{"formula": "STi", "sg": "P-6m2, No. 187", "case": "(11-20) in-plane biaxial strain of +2.4%", "xc": "GGA-PBEsol", "volume [Å³ per atom]": 14.8, "experimental value": "unstrained STi (R-3m): volume = 14.86 Å³/atom (diffraction)"}